First-principles data

When barium sulphide (BaS) (F-43m) is calculated with PET-MAD-S 1.6+D3(BJ) (machine-learned potential), the average volume per atom is 42.5 A^3/atom. Experiment gives BaS (Fm-3m) a volume of 32.58 Å³/atom (diffraction).
When Fe2PtPd (I4/mmm) is calculated with PET-OMat-S (machine-learned potential) (remark: without LO-TO splitting), the maximum zone-center phonon frequency (no LO-TO splitting) is 255 cm-1.